Relaxed structures from a DFT study of interstitial Al in GaSb (F-43m)

They can include metastable forms, forms that only their symmetry keeps from distorting, and reference structures, such as a clean host or a free molecule. Many lattices were held, and may come from another functional.

A supercell with the defect (1 Al, 32 Ga and 32 Sb atoms, charge +1), relaxed in r2SCAN:
65
Lattice="0 12.2716 0 -12.2716 0 0 0 0 12.2716" pbc="T T T"
Ga -3.082 3.081 0.017
Ga -0.018 6.145 0.018
Ga -9.188 9.186 0.015
Ga -6.122 12.25 0.015
Ga -9.131 3.137 0.072
Ga -0.073 12.196 0.072
Sb -4.602 1.53 1.537
Sb -1.541 4.603 1.542
Sb -10.738 7.666 1.537
Sb -4.602 7.666 1.537
Sb -7.664 10.727 1.538
Sb -10.739 1.531 1.562
Sb -7.612 4.655 1.59
Sb -1.59 10.676 1.589
Ga -6.119 3.06 3.085
Ga -0.018 3.08 3.084
Ga -9.208 6.149 3.084
Ga -3.073 6.134 3.071
Ga -12.269 9.181 3.085
Ga -6.134 9.196 3.07
Ga -9.187 12.249 3.08
Ga -3.087 12.269 3.083
Sb -7.667 1.53 4.601
Sb -1.539 1.526 4.601
Sb -10.737 4.602 4.602
Sb -4.602 4.601 4.602
Sb -7.666 7.665 4.602
Sb -1.539 7.664 4.601
Sb -10.737 10.726 4.601
Sb -4.602 10.727 4.601
Ga -6.119 -0.001 6.116
Ga -9.187 3.081 6.122
Ga -3.085 3.058 6.116
Ga -12.267 6.15 6.118
Ga -6.132 6.135 6.132
Ga -9.207 9.182 6.119
Ga -3.071 9.195 6.132
Ga -0.016 12.248 6.121
Sb -10.739 1.531 7.641
Sb -1.592 4.655 7.609
Sb -7.613 10.678 7.613
Sb -4.6 1.527 7.664
Sb -7.661 4.602 7.663
Sb -10.737 7.665 7.666
Sb -4.602 7.666 7.666
Sb -1.539 10.724 7.664
Ga -0.075 3.138 9.13
Ga -9.132 12.197 9.13
Ga -6.12 3.079 9.186
Ga -9.186 6.144 9.186
Ga -3.086 6.148 9.205
Ga -6.12 9.183 9.206
Ga -0.017 9.184 9.189
Ga -3.081 12.247 9.185
Al -10.74 1.532 10.737
Sb -7.641 1.53 10.736
Sb -1.564 1.529 10.736
Sb -10.739 4.627 10.737
Sb -4.602 4.602 10.737
Sb -7.666 7.666 10.737
Sb -1.539 7.663 10.737
Sb -10.738 10.707 10.737
Sb -4.602 10.727 10.737
Ga -6.119 6.149 12.267
Ga -3.085 9.181 12.267

A supercell with the defect (1 Al, 108 Ga and 108 Sb atoms, charge +1), relaxed in r2SCAN:
217
Lattice="0 18.4074 0 -18.4074 0 0 0 0 18.4074" pbc="T T T"
Ga -6.141 -0.001 0.001
Ga -9.199 3.069 0.001
Ga -3.09 3.089 0.019
Ga -6.14 6.142 0.004
Ga -0.02 6.158 0.02
Ga -15.338 9.209 0.001
Ga -9.197 9.21 -0.001
Ga -3.073 9.208 0.004
Ga -12.266 12.267 0.003
Ga -6.142 12.265 -0.001
Ga -0.001 12.266 0.001
Ga -15.32 15.317 0.016
Ga -9.2 15.335 0.003
Ga -12.25 18.388 0.018
Ga -15.261 3.147 0.078
Ga -0.077 18.332 0.076
Sb -10.731 1.537 1.54
Sb -4.61 1.53 1.54
Sb -7.67 4.603 1.536
Sb -1.543 4.61 1.544
Sb -16.871 7.678 1.54
Sb -10.725 7.683 1.539
Sb -4.605 7.672 1.536
Sb -13.804 10.738 1.536
Sb -7.67 10.737 1.536
Sb -1.536 10.736 1.536
Sb -16.877 13.797 1.539
Sb -10.736 13.803 1.536
Sb -4.616 13.791 1.54
Sb -13.799 16.864 1.541
Sb -7.671 16.871 1.536
Sb -16.874 1.536 1.564
Sb -13.741 4.667 1.606
Sb -1.6 16.809 1.599
Ga -3.095 0.005 3.095
Ga -12.243 3.066 3.097
Ga -6.14 3.072 3.073
Ga -0.018 3.089 3.091
Ga -9.199 6.139 3.07
Ga -3.077 6.145 3.077
Ga -15.343 6.165 3.097
Ga -12.269 9.208 3.07
Ga -6.137 9.206 3.07
Ga -0.003 9.208 3.073
Ga -15.336 12.268 3.072
Ga -9.201 12.271 3.07
Ga -3.07 12.268 3.07
Ga -18.404 15.313 3.094
Ga -12.263 15.332 3.075
Ga -6.14 15.338 3.07
Ga -15.32 18.39 3.088
Ga -9.2 18.404 3.072
Sb -13.8 1.537 4.611
Sb -7.671 1.533 4.605
Sb -1.54 1.53 4.611
Sb -16.871 4.608 4.612
Sb -10.723 4.609 4.617
Sb -4.605 4.602 4.605
Sb -13.8 7.684 4.617
Sb -7.669 7.671 4.604
Sb -1.535 7.672 4.605
Sb -16.874 10.738 4.605
Sb -10.736 10.738 4.604
Sb -4.604 10.737 4.604
Sb -13.805 13.803 4.604
Sb -7.671 13.804 4.604
Sb -1.541 13.792 4.615
Sb -16.877 16.868 4.609
Sb -10.736 16.872 4.604
Sb -4.617 16.869 4.617
Ga -6.143 0.002 6.143
Ga 0 -0.001 6.141
Ga -15.338 3.07 6.141
Ga -9.197 3.069 6.142
Ga -3.072 3.072 6.14
Ga -12.269 6.139 6.14
Ga -6.137 6.139 6.137
Ga -0.003 6.142 6.141
Ga -15.339 9.211 6.142
Ga -9.202 9.205 6.136
Ga -3.069 9.206 6.137
Ga -12.269 12.271 6.137
Ga -6.135 12.272 6.136
Ga 0.001 12.266 6.141
Ga -15.336 15.335 6.139
Ga -9.202 15.338 6.136
Ga -3.07 15.338 6.14
Ga -12.266 18.405 6.139
Sb -16.874 1.533 7.671
Sb -10.735 1.533 7.67
Sb -4.604 1.533 7.671
Sb -13.804 4.603 7.671
Sb -7.67 4.604 7.67
Sb -1.535 4.603 7.671
Sb -16.874 7.672 7.671
Sb -10.736 7.671 7.671
Sb -4.603 7.671 7.669
Sb -13.804 10.737 7.67
Sb -7.669 10.738 7.67
Sb -1.536 10.737 7.67
Sb -16.874 13.803 7.67
Sb -10.736 13.803 7.669
Sb -4.603 13.804 7.672
Sb -13.804 16.871 7.67
Sb -7.67 16.871 7.67
Sb -1.535 16.871 7.671
Ga -15.338 -0.002 9.199
Ga -9.197 0.002 9.197
Ga -12.266 3.071 9.2
Ga -6.143 3.069 9.196
Ga -0.001 3.069 9.199
Ga -15.336 6.141 9.201
Ga -9.202 6.138 9.202
Ga -3.07 6.139 9.2
Ga -18.405 9.21 9.197
Ga -12.269 9.205 9.202
Ga -6.136 9.205 9.203
Ga -15.338 12.265 9.196
Ga -9.202 12.271 9.202
Ga -3.069 12.271 9.202
Ga -12.268 15.338 9.199
Ga -6.136 15.338 9.202
Ga -0.003 15.334 9.2
Ga -3.072 18.404 9.2
Sb -13.799 1.528 10.731
Sb -7.67 1.533 10.736
Sb -1.539 1.536 10.732
Sb -16.878 4.607 10.733
Sb -10.735 4.602 10.736
Sb -4.618 4.608 10.722
Sb -13.805 7.672 10.736
Sb -7.671 7.671 10.737
Sb -1.539 7.683 10.725
Sb -16.873 10.737 10.736
Sb -10.736 10.736 10.736
Sb -4.603 10.738 10.737
Sb -13.798 13.789 10.723
Sb -7.668 13.803 10.736
Sb -1.535 13.802 10.736
Sb -16.87 16.866 10.731
Sb -10.723 16.868 10.724
Sb -4.604 16.872 10.737
Ga -12.245 0.001 12.246
Ga -3.099 3.065 12.241
Ga -18.405 6.161 12.247
Ga -15.342 15.308 12.242
Ga -15.319 3.087 12.251
Ga -9.199 3.071 12.267
Ga -12.261 6.145 12.262
Ga -6.14 6.139 12.269
Ga -15.336 9.207 12.267
Ga -9.201 9.205 12.269
Ga -3.07 9.209 12.269
Ga -12.268 12.266 12.269
Ga -6.137 12.27 12.269
Ga -0.002 12.267 12.266
Ga -9.198 15.338 12.268
Ga -3.076 15.331 12.263
Ga -6.139 18.405 12.266
Ga -0.019 18.387 12.251
Sb -1.609 4.667 13.739
Sb -13.739 16.799 13.739
Sb -16.873 1.534 13.776
Sb -10.73 1.528 13.8
Sb -4.611 1.537 13.801
Sb -13.796 4.611 13.797
Sb -7.67 4.603 13.805
Sb -16.878 7.676 13.801
Sb -10.735 7.672 13.805
Sb -4.617 7.685 13.8
Sb -13.804 10.736 13.804
Sb -7.67 10.737 13.804
Sb -1.535 10.737 13.805
Sb -16.87 13.795 13.8
Sb -10.723 13.79 13.799
Sb -4.604 13.802 13.805
Sb -7.669 16.871 13.804
Sb -1.542 16.863 13.8
Ga -9.197 -0.002 15.339
Ga -12.25 3.087 15.319
Ga -6.141 3.07 15.339
Ga -0.08 3.147 15.26
Ga -9.199 6.141 15.336
Ga -15.32 6.156 15.32
Ga -3.097 6.166 15.343
Ga -12.266 9.207 15.336
Ga -6.142 9.211 15.339
Ga -0.001 9.209 15.339
Ga -15.337 12.265 15.338
Ga -9.196 12.265 15.338
Ga -3.072 12.267 15.336
Ga -12.242 15.309 15.341
Ga -6.139 15.335 15.336
Ga -0.016 15.316 15.32
Ga -15.26 18.328 15.26
Ga -3.089 18.389 15.32
Al -16.87 1.538 16.868
Sb -13.776 1.534 16.872
Sb -7.67 1.534 16.874
Sb -1.566 1.536 16.873
Sb -16.874 4.632 16.873
Sb -10.731 4.607 16.878
Sb -4.611 4.609 16.872
Sb -13.8 7.676 16.878
Sb -7.67 7.672 16.875
Sb -1.54 7.678 16.871
Sb -16.873 10.737 16.874
Sb -10.735 10.737 16.874
Sb -4.604 10.737 16.875
Sb -13.799 13.795 16.87
Sb -7.67 13.803 16.874
Sb -1.539 13.796 16.878
Sb -16.873 16.844 16.873
Sb -10.73 16.866 16.87
Sb -4.61 16.867 16.878
Ga -12.246 6.161 18.405
Ga -3.094 15.312 18.403

A supercell with the defect (1 Al, 32 Ga and 32 Sb atoms, charge +1), relaxed in HSE06 with r2SCAN's correction to the forces for the k-mesh:
65
Lattice="0 12.2056 0 -12.2056 0 0 0 0 12.2056" pbc="T T T"
Ga -3.063 3.065 0.015
Ga -0.015 6.115 0.016
Ga -9.14 9.143 0.016
Ga -6.09 12.19 0.015
Ga -9.071 3.134 0.084
Ga -0.085 12.122 0.086
Sb -10.68 1.526 1.549
Sb -4.577 1.527 1.529
Sb -1.53 4.581 1.53
Sb -10.679 7.63 1.529
Sb -4.576 7.629 1.53
Sb -7.623 10.676 1.53
Sb -7.564 4.642 1.59
Sb -1.589 10.615 1.591
Ga -3.072 0.003 3.07
Ga -6.083 3.046 3.072
Ga -0.017 3.065 3.065
Ga -9.16 6.122 3.071
Ga -3.054 6.103 3.053
Ga -12.201 9.134 3.072
Ga -6.102 9.151 3.053
Ga -9.14 12.189 3.063
Sb -7.626 1.527 4.577
Sb -1.529 1.524 4.577
Sb -10.679 4.581 4.577
Sb -4.576 4.582 4.578
Sb -7.623 7.629 4.578
Sb -1.531 7.627 4.577
Sb -10.679 10.675 4.577
Sb -4.577 10.673 4.577
Ga -6.084 0.004 6.083
Ga -3.07 3.044 6.084
Ga -9.141 3.066 6.091
Ga -12.2 6.122 6.085
Ga -6.101 6.104 6.102
Ga -9.159 9.135 6.086
Ga -3.053 9.152 6.102
Ga -0.014 12.19 6.091
Sb -10.681 1.526 7.606
Sb -4.575 1.525 7.624
Sb -7.624 4.58 7.624
Sb -1.588 4.641 7.565
Sb -10.679 7.63 7.627
Sb -4.577 7.629 7.624
Sb -7.565 10.619 7.566
Sb -1.529 10.676 7.624
Ga -6.09 3.065 9.139
Ga -0.083 3.134 9.074
Ga -9.14 6.114 9.14
Ga -0.016 9.143 9.142
Ga -9.073 12.124 9.073
Ga -3.064 12.188 9.14
Ga -3.071 6.121 9.16
Ga -6.084 9.135 9.16
Al -10.679 1.527 10.682
Sb -7.604 1.526 10.681
Sb -1.548 1.524 10.68
Sb -10.68 4.6 10.682
Sb -4.576 4.58 10.679
Sb -7.626 7.63 10.68
Sb -1.529 7.627 10.68
Sb -10.681 10.66 10.682
Sb -4.576 10.675 10.68
Ga -6.084 6.122 12.201
Ga -3.069 9.134 12.201

A supercell with the defect (1 Al, 32 Ga and 32 Sb atoms, charge +1), relaxed in PBEsol with r2SCAN's correction to the forces for the k-mesh:
65
Lattice="0 12.2541 0 -12.2541 0 0 0 0 12.2541" pbc="T T T"
Ga -3.072 3.077 0.014
Ga -0.015 6.134 0.017
Ga -9.177 9.182 0.014
Ga -6.118 12.239 0.014
Ga -9.105 3.148 0.083
Ga -0.084 12.171 0.086
Sb -10.722 1.535 1.549
Sb -4.594 1.532 1.533
Sb -1.538 4.599 1.539
Sb -10.721 7.659 1.532
Sb -4.596 7.659 1.536
Sb -7.655 10.719 1.537
Sb -7.591 4.662 1.6
Sb -1.597 10.652 1.599
Ga -3.084 0.004 3.082
Ga -6.107 3.056 3.084
Ga -0.015 3.077 3.075
Ga -9.198 6.147 3.084
Ga -3.068 6.129 3.066
Ga -12.247 9.168 3.085
Ga -6.126 9.188 3.065
Ga -9.178 12.241 3.074
Sb -7.658 1.533 4.597
Sb -1.533 1.529 4.595
Sb -10.722 4.597 4.597
Sb -4.595 4.6 4.596
Sb -7.654 7.659 4.595
Sb -1.538 7.657 4.597
Sb -10.721 10.719 4.595
Sb -4.595 10.716 4.596
Ga -6.108 0.007 6.107
Ga -9.177 3.078 6.119
Ga -3.083 3.055 6.106
Ga -12.246 6.147 6.109
Ga -6.125 6.129 6.125
Ga -9.196 9.17 6.109
Ga -3.064 9.189 6.127
Ga -0.013 12.238 6.119
Sb -10.722 1.534 7.645
Sb -1.599 4.661 7.591
Sb -7.592 10.655 7.593
Sb -4.594 1.53 7.656
Sb -7.653 4.601 7.655
Sb -10.723 7.66 7.659
Sb -4.594 7.66 7.654
Sb -1.535 10.719 7.656
Ga -0.084 3.149 9.108
Ga -9.107 12.172 9.107
Ga -6.116 3.077 9.176
Ga -9.176 6.137 9.177
Ga -3.084 6.145 9.196
Ga -6.107 9.169 9.197
Ga -0.014 9.182 9.18
Ga -3.073 12.24 9.178
Al -10.724 1.531 10.725
Sb -7.643 1.532 10.721
Sb -1.548 1.533 10.722
Sb -10.721 4.611 10.722
Sb -4.595 4.596 10.723
Sb -7.657 7.66 10.723
Sb -1.533 7.656 10.722
Sb -10.721 10.709 10.723
Sb -4.594 10.719 10.722
Ga -6.108 6.146 12.247
Ga -3.083 9.168 12.247
